DFT results

wurtzite boron phosphide in P6_3mc was studied in GW (G0W0@PBEsol), where its calculated energy gap equals 1.63 eV. Measurements on BP (zinc blende, F-43m) find a band gap of 2.0 eV.
AlB2-type tantalum diboride (-3% isotropic strain within the (11-20) plane) was studied in r2SCAN meta-GGA, where its electrical resistivity at 300 K equals 9.3 μΩ-cm. As measured, unstrained TaB2 (P6/mmm) has a resistivity of 14 μΩ cm (298 K, probably sintered sample).
Within GW (G0W0@PBE), InNaS2 in R-3m is found to have a calculated energy gap of 2.93 eV. In experiments on it, the band gap is 2.3 eV.
ordered Sc0.5In0.5N in R3m (-0.8% isotropic strain within the (0001) plane) was studied in DFT-LDA, where its calculated energy gap equals 1.40 eV.
Within DFT-LDA, Cs2AgSbCl6 double perovskite in Fm-3m (at 6 GPa) is found to have a hole conductivity effective mass (directional harmonic mean) of 0.304 m_e.
Ca3NSb in Pm-3m was studied in DFT (PBEsol), where its lowest zone-center optical phonon frequency (negative if imaginary) equals 113.9 cm-1, its average lattice thermal conductivity at 300 K equals 6.392 W/m·K and its average lattice thermal conductivity of the isotopically pure crystal at 300 K equals 6.499 W/m·K.
Within DFT (PBE), cubic Laves phase Pt2Ca is found to have an E_form of -0.96 eV per atom.
rock-salt ScAs in Fm-3m was studied in r2SCAN meta-GGA, where its electron-phonon coupling strength λ equals 0.100 and its electron mean free path at 300 K equals 31.22 nm.
breithauptite (NiSb) in P63/mmc (+3% uniaxial strain along [0001]) was studied in WC, where its electronic DOS in a window of about ±0.2 eV centered on the Fermi energy equals 0.473 states/eV per atom and its ⟨v_F⟩ equals 6.507 10⁵ m/s.
zinc-blende ZnS in F-43m (at 6 GPa) was studied in CHGNet 0.3.0 (machine-learned potential), where its cell volume per atom equals 19.0 Å³/atom. In the lab, ZnS (F-43m) at ambient pressure shows a volume of 19.78 Å³/atom (diffraction).
Within revPBE+D3(BJ), 3R-copper indium oxide is found to have a calculated energy gap of 0.39 eV.
Within DFT (PBE), TaTiN2 in P-6m2 (lattice fixed to that of HfTaN2) is found to have an electronic DOS in a window of about ±0.2 eV centered on the Fermi energy of 0.510 states/eV per atom and a ⟨v_F⟩ of 3.361 10⁵ m/s.
InTiN2 in P4/nmm ((2+2) SL) was studied in r2SCAN meta-GGA, where its cell volume per atom equals 11.2 Å³/atom.
Ta2VN3 in P-6m2 was studied in r2SCAN meta-GGA, where its E_form equals -1.29 eV per atom.
Within DFT-LDA, NbC in Pm-3m is found to have an electronic DOS in a window of about ±0.2 eV centered on the Fermi energy of 1.010 states/eV per atom.
Within WC, rock-salt sodium fluoride (+1% isotropic strain within the (001) plane) is found to have a cell volume per atom of 12.7 Å³/atom. In experiments on unstrained NaF (Fm-3m), the volume is 12.44 Å³/atom (303 K, diffraction).
Within DFT (PBEsol), TlNaO2 in R-3m (under 4.5 GPa pressure) is found to have a hole conductivity effective mass (directional harmonic mean) of 1.059 m_e.
Within PBEsol on HSE06 bands with spin–orbit coupling, ZnSiN2 in R-3m (+1.5% uniaxial strain along [1-100]) is found to have an orientation-averaged electron mobility at 300 K of 135.8 cm²/(V s), an electron mobility along the stress direction at 300 K of 141.0 cm²/(V s) and a μ_n (⊥ stress, avg., 300 K) of 133.2 cm²/(V s).
Within DFT (PBEsol), hexagonal lanthanum oxide (under 6 GPa pressure) is found to have a G_Hill of 53.05 GPa, a polycrystalline Young's modulus (Hill) of 142.1 GPa, a C11 of 252.3 GPa, a C12 of 157.6 GPa and a C13 of 110.8 GPa.
Within DFT (PBEsol), ZnCu2Ni in P4/mmm is found to have a Debye temperature (elastic) of 417.2 K.
Within DFT-LDA, Zn2CaSr3N4 in Amm2 is found to have an E_form of -0.83 eV per atom.
Within DFT (PBEsol), zircon-type scandium phosphate in I4_1/amd is found to have a calculated energy gap of 4.68 eV. In experiments on it, the optical gap is 7.5 eV (powder, exciton peak in VUV luminescence excitation spectrum).
T2-MgAl2C2 in P-3m1 (+1.6% biaxial strain in the (11-20) plane, other dimensions held) was studied in PBE+D3(BJ) (remark: doubtful), where its hole conductivity effective mass (directional harmonic mean) equals 0.626 m_e.
In3Rh in Pm-3m was studied in r2SCAN meta-GGA, where its D_calc equals 9.405 g/cm3, its average distance from each atom to its closest neighbor equals 3.034 Å, its length of lattice vector a equals 4.291 Å and its avg. NN distance at the In site (12 neighbors) equals 3.034 Å.
Within PET-OMat-S (machine-learned potential), TaVN in P3m1 is found to have an E_form of -0.87 eV per atom.
zinc-blende indium phosphide (+1% isotropic strain within the (111) plane) was studied in DFT (PBEsol), where its cell volume per atom equals 25.8 Å³/atom. In the lab, unstrained InP (F-43m) shows a volume of 25.03 Å³/atom (diffraction).
fluorite CdF2 in Fm-3m (+1.5% biaxial strain in the (001) plane) was studied in HSE06 hybrid DFT, where its calculated smallest valence-to-conduction band gap at the same k-point equals 5.702 eV. When unstrained CdF2 (Fm-3m) is measured, the smallest direct gap is 8.7 eV.
Within PET-OMAD-S+D3(BJ) (machine-learned potential), Li8SeO3 in Pm-3m is found to have a bulk elastic modulus of 66 GPa.
Pd2Ta in Immm was studied in DFT (PBEsol), where its bulk elastic modulus equals 234 GPa.
Within DFT (PBEsol), rock-salt sodium chloride is found to have a Poisson's ratio from the Hill-averaged bulk and shear moduli of 0.254, a longitudinal acoustic velocity (polycrystalline average) of 4.627 km s⁻¹, a polycrystalline transverse sound velocity of 2.656 km s⁻¹ and a Debye temperature (elastic) of 314.0 K. When NaCl (Fm-3m) is measured, the Poisson's ratio is 0.25 (298 K), the longitudinal speed of sound is 4.528 km/s (rock salt, 297 K, Hill average from single-crystal constants, resonance), the transverse speed of sound is 2.63 km/s (halite, isotropic polycrystalline average) and the Debye temperature is 278 K (NaCl type, diffraction, from X-ray Debye-Waller factors).
TlO4Cl in F-43m was studied in MACE-MPA-0 (machine-learned potential), where its E_form equals -0.42 eV per atom. In experiments on TlO4Cl (orthorhombic, Pnma), the formation enthalpy is -138 kJ/mol (298 K).
NaNCO in R3m was studied in SCAN, where its hole conductivity effective mass (directional harmonic mean) equals 2.273 m_e.